r2SCAN+rVV10 run on Cs12HfSiTe2F16 (P-3m1) finished: volume = 25.4 Å³/atom
r2SCANh run on orthorhombic perovskite YGaO3 finished: volume = 10.9 Å³/atom
r²SCAN run on TiNi3 (R-3m) finished: volume = 11.4 Å³/atom; vs observed: TiNi3 (P63/mmc): volume = 11.67 Å³/atom (diffraction)
r²SCAN run on Al2O3 (Pm) finished: volume = 9.9 Å³/atom; vs observed: Al2O3 (R-3c): volume = 8.50 Å³/atom (diffraction)
r²SCAN run on Ta5WAs2 (P4/mmm), no spin finished: volume = 16.9 Å³/atom
PBEsol run on beta-niobium subnitride finished: volume = 13.2 Å³/atom
r²SCAN run on Pb3SnO5 (Pmc21) finished: volume = 17.6 Å³/atom
r²SCAN run on Zr2TiAl3 (R-3m) finished: volume = 18.4 Å³/atom
r²SCAN run on LaPbGe (Cmcm) finished: volume = 28.6 Å³/atom
r2SCAN+rVV10 run on CeThO4 (P63mc) finished: volume = 14.0 Å³/atom
r²SCAN run on Li2HgIn2S5 (Cm) finished: volume = 23.4 Å³/atom
r2SCAN+rVV10 run on LiBe2InTe4 (I-4) finished: volume = 26.8 Å³/atom
r²SCAN run on Al2Te2O9 (R-3c) finished: volume = 9.8 Å³/atom
r2SCAN+U run on Mo7Si15BPO48 (P1) finished: volume = 11.8 Å³/atom
HSE06 run on Li4Ba3SrP4 (P-3m1) finished: volume = 24.5 Å³/atom
r²SCAN run on Li3Mn3O8 (P4332) finished: volume = 9.4 Å³/atom